Relaxed structures from a DFT study of C on O's site in ZrSiO4 (I41/amd)

They can include metastable forms and reference structures, such as a clean host or a free molecule. Learned potentials proposed many of the starting structures, and made any amorphous part.

A periodic cell (CO63Si16Zr16, charge -2), relaxed in r2SCAN with forces of up to 0.26 eV/Å left:
96
Lattice="6.6226 -6.6226 5.988 6.6226 6.6226 5.988 -6.6226 -6.6226 5.988" pbc="T T T"
O -1.254 -1.737 2.705
O 1.254 -1.737 2.706
Si 0 -1.656 3.719
Zr 3.291 1.66 3.747
O 3.319 -2.868 4.162
O 3.309 -0.428 4.166
O 0 -2.865 4.823
O 0 -0.426 4.789
Zr 0 -4.96 5.239
Si 3.315 -1.651 5.231
O -4.481 -4.902 5.62
O 4.482 -4.898 5.621
O -2.07 -4.978 5.686
O 2.07 -4.978 5.687
O 4.527 1.648 5.659
O 2.094 1.651 5.688
O 2.092 -1.654 6.293
O 4.523 -1.641 6.313
Si -3.314 -4.963 6.734
Si 3.313 -4.963 6.735
Zr 0 -1.656 6.708
Zr 6.622 -1.663 6.728
Si 3.321 1.651 6.743
Zr 6.623 5.042 6.694
C 6.622 -6.225 7.145
O 6.624 2.842 7.146
O 0 -6.194 7.171
O 0.001 -3.752 7.162
O 6.623 0.416 7.177
O 6.624 -3.622 7.273
O -3.326 -6.183 7.808
O 3.326 -6.182 7.808
O -3.317 -3.743 7.807
O 3.316 -3.743 7.807
O 3.334 0.425 7.803
O 3.313 2.872 7.809
Zr -3.333 -8.28 8.225
Zr 3.334 -8.279 8.224
Si 0 -4.971 8.238
Zr 3.318 -1.654 8.229
Si 6.623 1.653 8.232
Si 6.623 -4.938 8.259
O -1.225 -1.692 8.613
O 1.227 -1.69 8.613
O -1.222 -8.293 8.667
O 1.223 -8.293 8.667
O 5.39 -1.619 8.688
O 7.856 -1.618 8.689
O -1.231 -4.978 9.292
O 1.232 -4.979 9.292
O 5.403 1.654 9.311
O 7.843 1.654 9.311
O 5.403 -4.858 9.382
O 7.842 -4.859 9.382
Si 0 -8.305 9.746
Zr 3.332 -4.963 9.734
Si 0 -1.707 9.679
Si 6.623 -1.638 9.741
Zr 3.296 1.664 9.732
Zr 9.949 1.664 9.733
O 3.304 -9.491 10.15
O 3.314 -7.051 10.154
O 3.316 -2.873 10.15
O 9.928 -2.872 10.15
O 3.305 -0.435 10.157
O 9.943 -0.435 10.157
O 0.001 -2.939 10.717
O -0.001 -0.468 10.692
O 0 -9.5 10.834
O 0 -7.05 10.783
O 6.623 -2.843 10.833
O 6.622 -0.419 10.814
Si 3.308 -8.274 11.219
Zr 0 -4.963 11.236
Zr 6.623 -4.948 11.234
Si 3.324 -1.657 11.225
Si 9.922 -1.657 11.226
Zr 0 -11.698 11.358
O 2.096 -4.975 11.646
O 4.528 -4.971 11.676
O 2.099 -8.264 12.301
O 4.531 -8.277 12.282
O 2.123 -1.697 12.297
O 11.123 -1.698 12.297
O 4.548 -1.647 12.293
O 8.698 -1.645 12.293
Si 3.302 -4.972 12.731
Zr 6.623 -1.658 12.744
O 6.622 -6.2 13.139
O 6.624 -3.757 13.16
O 3.289 -6.197 13.792
O 3.308 -3.752 13.797
Zr 3.305 -8.277 14.218
Si 6.623 -4.989 14.235
O 5.37 -4.998 15.249
O 7.876 -5 15.249

A periodic cell (CO63Si16Zr16, atomic moments summing to 1.1 μB), relaxed in r2SCAN with forces of up to 0.16 eV/Å left:
96
Lattice="6.6226 -6.6226 5.988 6.6226 6.6226 5.988 -6.6226 -6.6226 5.988" pbc="T T T"
O -1.227 -1.691 2.667
O 1.228 -1.689 2.666
Si 0 -1.645 3.726
Zr 3.312 1.658 3.753
O 3.324 -2.881 4.169
O 3.304 -0.436 4.163
O 0.001 -2.864 4.81
O -0.001 -0.413 4.788
Zr 0 -4.955 5.244
Si 3.313 -1.656 5.235
O -4.548 -4.981 5.669
O -2.101 -4.967 5.667
O 2.102 -4.968 5.667
O 4.548 -4.98 5.67
O 4.537 1.648 5.663
O 2.098 1.651 5.685
O 2.091 -1.653 6.302
O 4.533 -1.652 6.307
Si -3.324 -4.969 6.738
Si 3.324 -4.969 6.739
Zr 0 -1.651 6.716
Zr 6.623 -1.653 6.728
Si 3.322 1.651 6.743
Zr 6.623 4.862 6.664
O 0 -6.179 7.156
O 0 -3.743 7.156
O 6.624 -3.713 7.155
O 6.623 0.405 7.168
O 6.624 2.817 7.156
C 6.62 -6.295 7.294
O -3.335 -6.184 7.815
O 3.335 -6.184 7.816
O -3.318 -3.746 7.804
O 3.317 -3.746 7.804
O 3.326 0.432 7.814
O 3.322 2.873 7.813
Zr -3.318 -8.28 8.229
Zr 3.318 -8.28 8.228
Si 0 -4.962 8.23
Zr 3.315 -1.659 8.228
Si 6.623 1.618 8.244
Si 6.622 -4.843 8.314
O -1.223 -1.663 8.636
O 1.224 -1.662 8.636
O -1.223 -8.276 8.654
O 1.223 -8.275 8.654
O 5.403 -1.656 8.666
O 7.843 -1.654 8.666
O -1.222 -4.973 9.298
O 1.221 -4.973 9.299
O 5.404 1.644 9.312
O 7.843 1.643 9.313
O 5.394 -4.826 9.377
O 7.851 -4.829 9.376
Si 0 -8.285 9.72
Zr 3.311 -4.964 9.74
Si 0 -1.665 9.698
Si 6.623 -1.642 9.738
Zr 3.316 1.653 9.73
Zr 9.93 1.653 9.731
O 3.298 -9.503 10.157
O 3.32 -7.058 10.152
O 3.304 -2.875 10.15
O 9.94 -2.875 10.151
O 3.309 -0.435 10.153
O 9.938 -0.435 10.153
O 0.001 -2.906 10.75
O 0 -9.507 10.787
O 0 -7.066 10.793
O 6.623 -2.843 10.834
O 0.001 -0.442 10.762
O 6.622 -0.417 10.804
Zr 0 -11.598 11.191
Si 3.31 -8.278 11.223
Zr 0 -4.995 11.218
Si 3.316 -1.656 11.222
Si 9.93 -1.657 11.222
Zr 6.623 -4.94 11.258
O 2.086 -4.975 11.651
O 4.525 -4.97 11.673
O 2.09 -8.274 12.295
O 4.532 -8.276 12.29
O 2.097 -1.679 12.288
O 11.149 -1.68 12.288
O 4.532 -1.647 12.298
O 8.714 -1.646 12.298
Si 3.3 -4.971 12.732
Zr 6.623 -1.642 12.726
O 6.622 -6.189 13.147
O 6.624 -3.741 13.158
O 3.297 -6.191 13.802
O 3.299 -3.75 13.801
Zr 3.308 -8.281 14.216
Si 6.623 -4.97 14.216
O 5.4 -4.97 15.283
O 7.846 -4.971 15.283

A periodic cell (CO63Si16Zr16, charge +2), relaxed in r2SCAN with forces of up to 0.49 eV/Å left:
96
Lattice="6.6226 -6.6226 5.988 6.6226 6.6226 5.988 -6.6226 -6.6226 5.988" pbc="T T T"
C -0.003 -0.285 1.958
O -1.087 -1.168 2.593
O 1.087 -1.171 2.591
Si 0.001 -1.52 3.833
Zr 3.325 1.678 3.756
O 3.224 -2.841 4.119
O 3.318 -0.426 4.158
O 0 -2.852 4.669
O 0.002 -0.371 4.919
Zr -0.001 -4.972 5.214
Si 3.301 -1.649 5.231
O 2.097 -4.941 5.649
O -4.548 -5.007 5.656
O 4.548 -5.007 5.655
O -2.097 -4.94 5.65
O 2.109 1.687 5.701
O 4.558 1.659 5.657
O 4.537 -1.704 6.286
O 2.082 -1.643 6.302
Zr 6.624 4.704 6.531
Si -3.319 -4.956 6.726
Si 3.319 -4.956 6.725
Zr 6.623 -1.734 6.746
Si 3.344 1.671 6.744
Zr 0 -1.615 6.777
O 0.001 -6.168 7.121
O 6.623 -4.08 7.122
O 0.001 -3.72 7.131
O 6.623 0.342 7.149
O 6.623 2.788 7.179
O -3.332 -6.179 7.799
O 3.331 -6.178 7.799
O -3.31 -3.742 7.803
O 3.31 -3.742 7.802
O 3.341 0.444 7.808
O 3.375 2.901 7.812
Zr -3.239 -8.247 8.217
Zr 3.24 -8.246 8.218
Si 0 -4.95 8.199
Zr 3.317 -1.655 8.221
Si 6.623 1.545 8.233
Si 6.623 -5.068 8.401
O 5.414 -1.728 8.635
O 7.832 -1.728 8.635
O -1.224 -1.61 8.64
O 1.224 -1.609 8.64
O -1.215 -8.276 8.651
O 1.215 -8.276 8.651
O -1.216 -4.997 9.276
O 1.216 -4.996 9.276
O 5.407 1.601 9.299
O 7.839 1.602 9.299
O 5.38 -4.882 9.403
O 7.865 -4.883 9.403
Si 0 -8.298 9.724
Zr 3.297 -4.944 9.745
Si 6.623 -1.67 9.72
Si 0 -1.627 9.69
Zr 3.331 1.65 9.723
Zr 9.915 1.649 9.721
O 3.4 -9.463 10.107
O 3.304 -7.048 10.147
O 3.288 -2.864 10.148
O 9.959 -2.865 10.149
O 3.32 -0.433 10.147
O 9.926 -0.433 10.148
O 0 -2.924 10.679
O -0.001 -9.519 10.799
O 0 -7.102 10.807
O 6.623 -2.839 10.84
O 0 -0.444 10.816
O 6.623 -0.426 10.767
Zr 0 -11.581 11.129
Si 3.322 -8.271 11.219
Zr 0 -5.064 11.174
Si 3.311 -1.649 11.219
Si 9.936 -1.65 11.219
Zr 6.622 -4.89 11.312
O 2.065 -4.963 11.646
O 4.514 -4.937 11.689
O 2.086 -8.327 12.274
O 4.541 -8.264 12.29
O 2.091 -1.678 12.3
O 11.155 -1.678 12.302
O 4.528 -1.637 12.299
O 8.718 -1.637 12.299
Si 3.279 -4.951 12.732
Zr 6.622 -1.621 12.695
O 6.623 -6.152 13.181
O 6.623 -3.7 13.168
O 3.28 -6.18 13.796
O 3.249 -3.722 13.8
Zr 3.306 -8.277 14.209
Si 6.623 -4.927 14.223
O 5.395 -4.927 15.282
O 7.851 -4.926 15.282

A periodic cell (CO63Si16Zr16, charge +4), relaxed in r2SCAN with forces of up to 0.26 eV/Å left:
96
Lattice="6.6226 -6.6226 5.988 6.6226 6.6226 5.988 -6.6226 -6.6226 5.988" pbc="T T T"
O 1.13 -1.577 2.56
Zr 3.345 1.659 3.72
Si 0.09 -1.536 3.783
O 3.264 -2.881 4.151
O 3.28 -0.442 4.165
O -0.089 -2.832 4.696
O 0.128 -0.38 4.878
Zr 0.012 -4.969 5.226
Si 3.305 -1.67 5.235
O 4.631 -4.88 5.593
O 4.55 1.639 5.648
O 2.166 -5.07 5.741
O -4.555 -5.018 5.678
O -2.089 -4.957 5.651
O 2.117 1.685 5.663
O 2.096 -1.71 6.327
O 4.541 -1.698 6.295
Zr 6.694 4.788 6.626
Si -3.307 -4.966 6.73
Si 3.454 -4.895 6.678
Zr 6.642 -1.63 6.728
Si 3.341 1.628 6.725
Zr 0 -1.639 6.764
O -0.013 -6.171 7.129
O 6.616 -3.902 7.083
O 0.019 -3.731 7.121
O 6.649 0.427 7.15
O 6.579 2.862 7.196
O 3.957 -6.258 7.695
O -3.323 -6.183 7.809
O -3.308 -3.745 7.8
O 3.331 0.418 7.797
O 3.366 2.845 7.816
O 3.348 -3.84 7.879
Zr 3.184 -8.413 8.224
Zr -3.285 -8.271 8.239
C 5.268 -6.338 8.219
Si 6.635 -4.958 8.244
Si -0.012 -4.949 8.195
Zr 3.322 -1.648 8.214
Si 6.646 1.613 8.254
O -1.225 -8.252 8.641
O 1.198 -8.229 8.621
O 5.422 -1.706 8.618
O 7.85 -1.686 8.63
O 5.37 -7.653 8.711
O -1.197 -1.619 8.668
O 1.24 -1.601 8.678
O 5.301 -5.271 9.259
O 1.223 -5.012 9.264
O 7.804 -5.021 9.296
O -1.209 -4.948 9.291
O 5.422 1.611 9.311
O 7.86 1.653 9.33
Si -0.017 -8.228 9.709
Si 6.633 -1.674 9.705
Si 0.018 -1.604 9.74
Zr 3.365 1.623 9.739
Zr 9.95 1.64 9.704
Zr 3.164 -4.882 9.87
O 3.36 -9.466 10.117
O 3.223 -7.024 10.101
O 9.943 -2.886 10.15
O 3.345 -0.43 10.134
O 3.329 -2.857 10.164
O 10.006 -0.44 10.176
O 6.589 -2.927 10.743
O 0.035 -9.45 10.772
O -0.002 -7.033 10.796
O 0.058 -2.883 10.77
O 6.639 -0.457 10.786
O -0.001 -0.421 10.901
Zr 0.053 -11.482 11.045
Si 3.313 -8.236 11.204
Zr -0.037 -5.001 11.212
Si 9.986 -1.676 11.231
Si 3.341 -1.624 11.222
Zr 6.684 -4.947 11.335
O 4.525 -4.954 11.646
O 2.067 -4.912 11.692
O 2.095 -8.289 12.278
O 4.544 -8.209 12.268
O 11.206 -1.763 12.331
O 2.104 -1.637 12.276
O 4.54 -1.643 12.302
O 8.757 -1.63 12.315
Si 3.323 -4.952 12.747
Zr 6.601 -1.62 12.679
O 6.669 -3.709 13.132
O 6.656 -6.158 13.154
O 3.308 -6.178 13.804
O 3.312 -3.728 13.803
Zr 3.326 -8.277 14.214
Si 6.658 -4.929 14.193
O 5.436 -4.93 15.247
O 7.884 -4.916 15.257

A periodic cell (CO63Si16Zr16, charge -1, atomic moments summing to 0.5 μB), relaxed in r2SCAN with forces of up to 0.10 eV/Å left:
96
Lattice="6.6226 -6.6226 5.988 6.6226 6.6226 5.988 -6.6226 -6.6226 5.988" pbc="T T T"
O -1.246 -1.734 2.688
O 1.246 -1.734 2.688
Si 0 -1.655 3.716
Zr 3.299 1.66 3.751
O 3.33 -2.878 4.171
O 3.308 -0.434 4.164
O 0 -2.864 4.819
O 0 -0.423 4.782
Zr 0 -4.958 5.244
Si 3.316 -1.653 5.234
O -2.088 -4.974 5.677
O 2.088 -4.974 5.677
O -4.52 -4.948 5.656
O 4.52 -4.947 5.658
O 2.094 1.65 5.684
O 4.531 1.651 5.663
O 2.092 -1.654 6.296
O 4.528 -1.643 6.314
Si -3.316 -4.967 6.74
Si 3.316 -4.966 6.741
Zr 0 -1.655 6.711
Zr 6.623 -1.652 6.731
Si 3.319 1.651 6.743
Zr 6.623 4.941 6.685
O 0 -6.188 7.165
C 6.623 -6.234 7.162
O 0 -3.75 7.158
O 6.623 -3.641 7.229
O 6.623 0.416 7.176
O 6.624 2.831 7.155
O -3.337 -6.185 7.813
O 3.336 -6.184 7.814
O -3.312 -3.745 7.807
O 3.311 -3.744 7.808
O 3.328 0.43 7.809
O 3.315 2.872 7.811
Zr -3.327 -8.282 8.23
Zr 3.328 -8.282 8.229
Si 0 -4.968 8.235
Zr 3.315 -1.655 8.229
Si 6.623 1.638 8.243
Si 6.622 -4.897 8.275
O -1.225 -1.687 8.619
O 1.226 -1.686 8.619
O -1.223 -8.283 8.66
O 1.223 -8.283 8.66
O 5.394 -1.629 8.682
O 7.852 -1.628 8.683
O -1.228 -4.976 9.294
O 1.228 -4.976 9.295
O 5.402 1.65 9.316
O 7.844 1.65 9.316
O 5.397 -4.848 9.369
O 7.848 -4.848 9.369
Si 0 -8.288 9.732
Zr 3.324 -4.963 9.739
Si 0 -1.691 9.683
Si 6.623 -1.639 9.741
Zr 3.303 1.656 9.732
Zr 9.943 1.656 9.734
O 3.293 -9.501 10.159
O 3.315 -7.056 10.152
O 3.309 -2.873 10.153
O 9.936 -2.872 10.153
O 3.303 -0.434 10.157
O 9.945 -0.434 10.157
O 0.001 -2.924 10.735
O 0 -0.462 10.715
O 0 -9.491 10.815
O 0 -7.05 10.786
O 6.623 -2.845 10.831
O 6.622 -0.419 10.813
Si 3.307 -8.276 11.222
Zr 0 -4.978 11.228
Zr 6.623 -4.95 11.24
Si 3.318 -1.655 11.225
Si 9.929 -1.655 11.225
Zr 0 -11.628 11.257
O 2.092 -4.972 11.65
O 4.528 -4.971 11.672
O 2.095 -8.266 12.301
O 4.53 -8.277 12.285
O 2.103 -1.679 12.292
O 11.143 -1.679 12.292
O 4.537 -1.646 12.297
O 8.709 -1.644 12.298
Si 3.304 -4.971 12.731
Zr 6.623 -1.654 12.735
O 6.622 -6.198 13.139
O 6.623 -3.75 13.157
O 3.295 -6.193 13.798
O 3.307 -3.751 13.8
Zr 3.308 -8.278 14.218
Si 6.623 -4.983 14.222
O 5.387 -4.987 15.267
O 7.859 -4.988 15.267

A periodic cell (CO63Si16Zr16, charge +1, atomic moments summing to 0.6 μB), relaxed in r2SCAN with forces of up to 0.43 eV/Å left:
96
Lattice="6.6226 -6.6226 5.988 6.6226 6.6226 5.988 -6.6226 -6.6226 5.988" pbc="T T T"
O -1.041 -1.076 2.571
O 1.283 -1.768 2.659
Zr 3.29 1.652 3.741
Si 0.134 -1.55 3.753
O 3.368 -2.892 4.167
O 3.31 -0.446 4.163
O -0.12 -2.815 4.721
O 0.115 -0.368 4.838
Zr -0.017 -4.941 5.217
Si 3.333 -1.669 5.233
O -4.567 -5.008 5.661
O -2.116 -4.962 5.657
O 4.534 -5.01 5.662
O 2.085 -4.945 5.655
O 4.534 1.636 5.651
O 2.096 1.689 5.679
O 2.097 -1.686 6.287
O 4.55 -1.668 6.313
Zr 6.704 4.792 6.61
Si -3.339 -4.976 6.732
Si 3.306 -4.962 6.731
Zr 6.637 -1.716 6.746
Zr 0.005 -1.623 6.73
Si 3.323 1.665 6.735
O -0.002 -6.158 7.131
O 6.611 -3.951 7.115
O -0.013 -3.718 7.132
O 6.634 0.365 7.16
O 6.56 2.8 7.159
C 6.194 -6.645 7.719
O -3.354 -6.195 7.806
O 3.315 -6.177 7.813
O -3.317 -3.753 7.801
O 3.307 -3.743 7.802
O 3.312 0.439 7.801
O 3.346 2.887 7.813
Zr -3.267 -8.287 8.229
Zr 3.268 -8.258 8.217
Si -0.016 -4.942 8.209
Zr 3.322 -1.658 8.22
Si 6.61 1.581 8.232
Si 6.524 -4.98 8.368
O -1.196 -8.263 8.65
O 7.846 -1.703 8.642
O -1.213 -1.623 8.647
O 1.231 -1.625 8.63
O 1.234 -8.271 8.655
O 5.421 -1.706 8.654
O -1.234 -4.984 9.283
O 1.202 -4.973 9.285
O 7.819 -4.905 9.348
O 5.392 1.612 9.301
O 7.827 1.658 9.303
O 5.355 -4.73 9.454
Si 0.011 -8.287 9.727
Si 0.016 -1.64 9.699
Si 6.639 -1.648 9.731
Zr 9.912 1.643 9.731
Zr 3.314 1.651 9.721
Zr 3.28 -4.945 9.754
O 3.406 -9.467 10.111
O 3.314 -7.05 10.146
O 3.296 -2.863 10.148
O 3.338 -0.429 10.136
O 9.95 -2.881 10.15
O 9.951 -0.448 10.166
O 0.018 -2.909 10.719
O 0.002 -9.518 10.788
O 0.016 -7.088 10.811
O 0.031 -0.44 10.809
O 6.633 -0.404 10.775
O 6.668 -2.822 10.85
Zr -0.023 -11.591 11.153
Si 3.334 -8.271 11.219
Zr -0.022 -5.021 11.195
Si 9.96 -1.672 11.235
Si 3.347 -1.643 11.21
Zr 6.615 -4.896 11.284
O 2.063 -4.955 11.655
O 4.51 -4.994 11.696
O 2.096 -8.332 12.272
O 4.54 -8.235 12.303
O 2.128 -1.656 12.278
O 11.166 -1.729 12.323
O 4.557 -1.643 12.288
O 8.732 -1.633 12.308
Si 3.279 -4.98 12.74
Zr 6.635 -1.615 12.711
O 6.624 -6.165 13.156
O 6.615 -3.711 13.167
O 3.249 -6.199 13.811
O 3.304 -3.753 13.802
Zr 3.32 -8.289 14.222
Si 6.617 -4.945 14.215
O 5.395 -4.97 15.283
O 7.841 -4.937 15.281

A periodic cell (CO63Si16Zr16, charge +3, atomic moments summing to 0.7 μB), relaxed in r2SCAN with forces of up to 0.25 eV/Å left:
96
Lattice="6.6226 -6.6226 5.988 6.6226 6.6226 5.988 -6.6226 -6.6226 5.988" pbc="T T T"
C 0.006 -0.298 2.125
O -1.064 -1.117 2.623
O 1.068 -1.111 2.628
Zr 3.338 1.677 3.753
Si -0.002 -1.567 3.894
O 3.215 -2.84 4.117
O 3.317 -0.43 4.159
O 0.001 -2.906 4.676
O -0.002 -0.399 4.945
Zr -0.001 -5.01 5.228
Si 3.297 -1.652 5.235
O -4.561 -5.012 5.662
O 4.56 -5.013 5.661
O -2.101 -4.949 5.652
O 2.101 -4.95 5.651
O 2.112 1.679 5.69
O 4.567 1.67 5.663
O 2.077 -1.652 6.306
O 4.537 -1.702 6.285
Zr 6.622 4.658 6.463
Si -3.324 -4.961 6.727
Si 3.323 -4.961 6.726
Zr 6.623 -1.709 6.74
Si 3.343 1.671 6.743
Zr -0.001 -1.631 6.806
O 0 -6.184 7.126
O 6.623 -4.044 7.098
O 0.001 -3.732 7.139
O 6.622 0.372 7.133
O 6.624 2.836 7.227
O -3.336 -6.187 7.799
O 3.334 -6.186 7.799
O -3.313 -3.747 7.808
O 3.313 -3.748 7.807
O 3.338 0.443 7.808
O 3.375 2.902 7.81
Zr -3.211 -8.251 8.226
Zr 3.212 -8.25 8.228
Si 0 -4.963 8.2
Zr 3.321 -1.657 8.222
Si 6.623 1.548 8.244
Si 6.624 -4.981 8.384
O -1.211 -8.282 8.644
O 1.21 -8.282 8.644
O 5.416 -1.725 8.629
O 7.829 -1.725 8.629
O -1.226 -1.606 8.65
O 1.225 -1.605 8.65
O -1.214 -5.009 9.281
O 1.214 -5.008 9.281
O 5.406 1.586 9.303
O 7.84 1.586 9.303
O 5.381 -4.91 9.381
O 7.865 -4.907 9.383
Si 0 -8.294 9.717
Zr 3.285 -4.945 9.743
Si 6.622 -1.68 9.715
Si 0 -1.612 9.687
Zr 3.334 1.645 9.726
Zr 9.911 1.645 9.723
O 3.408 -9.463 10.106
O 3.307 -7.052 10.147
O 3.276 -2.867 10.155
O 9.969 -2.867 10.155
O 3.309 -0.436 10.151
O 9.935 -0.436 10.15
O -0.001 -2.928 10.675
O -0.001 -9.505 10.795
O 0 -7.102 10.799
O 6.622 -2.863 10.822
O -0.001 -0.454 10.842
O 6.623 -0.448 10.773
Zr 0 -11.542 11.099
Si 3.325 -8.274 11.223
Zr 0.001 -5.09 11.163
Si 3.301 -1.65 11.224
Si 9.943 -1.65 11.223
Zr 6.622 -4.904 11.318
O 2.055 -4.953 11.652
O 4.51 -4.943 11.678
O 2.085 -8.324 12.272
O 4.546 -8.275 12.294
O 2.069 -1.668 12.312
O 11.174 -1.667 12.312
O 4.521 -1.646 12.299
O 8.724 -1.646 12.3
Si 3.28 -4.952 12.731
Zr 6.621 -1.632 12.682
O 6.623 -6.158 13.182
O 6.623 -3.705 13.156
O 3.283 -6.18 13.796
O 3.248 -3.72 13.798
Zr 3.302 -8.28 14.208
Si 6.623 -4.928 14.214
O 5.398 -4.922 15.277
O 7.848 -4.921 15.277

A periodic cell (CO63Si16Zr16, charge +6), relaxed in r2SCAN with forces of up to 0.42 eV/Å left:
96
Lattice="6.6226 -6.6226 5.988 6.6226 6.6226 5.988 -6.6226 -6.6226 5.988" pbc="T T T"
O -1.211 -1.68 2.553
O 1.209 -1.481 2.593
Si 1.627 0.018 3.231
Si -0.123 -1.721 3.702
Zr 3.569 1.97 3.835
O 3.272 -2.791 4.074
O 2.965 -0.316 4.181
O 0.306 -0.248 4.366
O -0.057 -2.801 4.841
Si 3.222 -1.662 5.237
Zr -0.045 -4.994 5.251
O 4.549 -4.97 5.634
O 2.081 -4.926 5.646
O 2.11 1.756 5.569
O -4.668 -4.988 5.703
O 4.561 1.722 5.683
O -2.191 -5.122 5.76
O 4.489 -1.575 6.224
O 2.015 -1.679 6.304
Zr 6.556 4.738 6.617
Si 3.317 -4.946 6.707
Zr 6.604 -1.602 6.732
Si 3.287 1.689 6.726
Si -3.454 -4.993 6.77
Zr -0.025 -1.724 6.864
O 0.027 -6.203 7.135
O -0.046 -3.769 7.174
O 6.613 0.411 7.162
O 6.664 2.822 7.163
O 6.574 -4.114 7.315
O 3.356 -6.161 7.797
O -3.267 -3.786 7.847
O 3.317 -3.727 7.78
O 3.268 0.45 7.766
O 3.281 2.896 7.802
O -3.775 -6.235 7.948
Zr -3.146 -8.505 8.056
Zr 3.253 -8.281 8.234
Si 0.029 -5.003 8.211
Zr 3.293 -1.636 8.214
Si 6.597 1.61 8.259
C 6.529 -4.589 8.46
O 5.405 -1.695 8.6
O 7.82 -1.715 8.609
O 1.195 -8.316 8.659
O -1.233 -8.227 8.665
O -1.242 -1.609 8.693
O 1.191 -1.637 8.694
O 7.739 -4.966 9.094
O 5.559 -4.789 9.216
O -1.187 -5.078 9.296
O 1.224 -4.979 9.296
O 5.376 1.659 9.325
O 7.815 1.69 9.316
Si -0.003 -8.289 9.741
Zr 3.248 -4.961 9.655
Si 6.611 -1.638 9.696
Zr 3.289 1.64 9.723
Zr 9.884 1.653 9.719
Si -0.022 -1.629 9.766
O 3.346 -7.072 10.116
O 3.332 -2.898 10.112
O 3.28 -0.447 10.116
O 9.881 -0.366 10.124
O 3.334 -9.524 10.161
O 9.932 -2.748 10.153
O -0.045 -9.497 10.846
O 0.016 -7.072 10.81
O -0.064 -2.924 10.767
O 6.651 -2.862 10.778
O 6.615 -0.426 10.77
O -0.008 -0.459 10.927
Zr -0.05 -11.554 11.049
Si 3.318 -8.286 11.211
Zr 0.061 -5.038 11.228
Si 3.292 -1.674 11.168
Si 9.913 -1.527 11.235
Zr 6.592 -4.832 11.33
O 2.099 -4.996 11.603
O 4.542 -5.021 11.562
O 4.538 -1.663 12.247
O 2.089 -8.315 12.285
O 4.561 -8.218 12.271
O 2.087 -1.723 12.272
O 8.706 -1.6 12.303
O 11.15 -1.598 12.272
Si 3.325 -5.05 12.647
Zr 6.662 -1.62 12.697
O 6.632 -6.185 13.044
O 6.577 -3.734 13.145
O 3.336 -3.822 13.724
O 3.287 -6.209 13.763
Zr 3.286 -8.229 14.175
Si 6.604 -5.002 14.168
O 5.378 -5 15.233
O 7.805 -4.993 15.258

A periodic cell (CO63Si16Zr16, charge +5, atomic moments summing to 0.5 μB), relaxed in r2SCAN with forces of up to 0.46 eV/Å left:
96
Lattice="6.6226 -6.6226 5.988 6.6226 6.6226 5.988 -6.6226 -6.6226 5.988" pbc="T T T"
O -1.22 -1.765 2.582
O 1.256 -1.697 2.657
Si 1.457 0.017 2.983
Si -0.102 -1.78 3.705
Zr 3.503 1.909 3.831
O 3.31 -2.796 4.099
O 2.858 -0.321 4.07
O 0.253 -0.26 4.281
O -0.077 -2.819 4.889
Si 3.185 -1.602 5.195
Zr -0.035 -4.999 5.259
O 2.092 -4.93 5.649
O 2.102 1.745 5.608
O 4.562 -4.974 5.654
O -4.633 -4.946 5.661
O 4.544 1.688 5.672
O -2.171 -5.111 5.753
O 4.458 -1.505 6.196
O 1.997 -1.646 6.29
Si -3.442 -4.98 6.749
Si 3.324 -4.943 6.714
Zr 6.592 -1.597 6.727
Si 3.292 1.688 6.735
Zr 6.584 4.814 6.673
Zr -0.037 -1.73 6.867
O 0.032 -6.209 7.147
O -0.044 -3.778 7.192
O 6.62 0.42 7.167
O 6.651 2.831 7.155
O 6.657 -4.028 7.321
O 3.345 -6.155 7.808
O -3.267 -3.789 7.843
O 3.316 -3.717 7.776
O 3.27 0.458 7.786
O 3.298 2.896 7.807
O -3.781 -6.238 7.87
Zr -3.16 -8.498 8.089
Zr 3.271 -8.279 8.236
Si 0.015 -5.012 8.229
Zr 3.286 -1.625 8.204
Si 6.607 1.628 8.257
C 6.582 -4.588 8.44
O 5.397 -1.682 8.595
O 7.817 -1.692 8.619
O 1.201 -8.328 8.664
O -1.228 -8.221 8.674
O -1.241 -1.617 8.7
O 1.19 -1.644 8.694
O 7.785 -4.865 9.194
O 5.582 -4.781 9.174
O -1.211 -5.081 9.302
O 1.216 -4.973 9.309
O 5.389 1.66 9.331
O 7.827 1.699 9.317
Si 0.002 -8.289 9.749
Zr 3.254 -4.957 9.661
Si 6.601 -1.638 9.698
Zr 3.294 1.648 9.722
Zr 9.901 1.654 9.724
Si -0.02 -1.636 9.775
O 3.338 -7.068 10.123
O 3.339 -2.893 10.112
O 3.28 -0.445 10.123
O 9.886 -0.378 10.13
O 3.329 -9.517 10.167
O 9.936 -2.776 10.162
O 0.031 -7.066 10.813
O -0.055 -2.907 10.79
O 6.629 -2.86 10.783
O 6.612 -0.429 10.776
O -0.054 -9.497 10.853
O 0.002 -0.446 10.909
Zr -0.033 -11.57 11.077
Si 3.31 -8.281 11.217
Zr 0.05 -5.011 11.242
Si 3.299 -1.673 11.177
Si 9.922 -1.548 11.239
Zr 6.61 -4.857 11.294
O 4.547 -5.022 11.55
O 2.105 -4.989 11.612
O 2.081 -8.311 12.292
O 4.548 -8.221 12.284
O 2.096 -1.735 12.278
O 4.539 -1.656 12.259
O 8.708 -1.612 12.304
O 11.154 -1.583 12.284
Si 3.339 -5.047 12.65
Zr 6.658 -1.636 12.704
O 6.622 -6.194 13.04
O 6.573 -3.745 13.136
O 3.368 -3.824 13.732
O 3.299 -6.211 13.764
Zr 3.283 -8.238 14.188
Si 6.603 -5.006 14.165
O 5.387 -5.01 15.245
O 7.809 -4.993 15.251
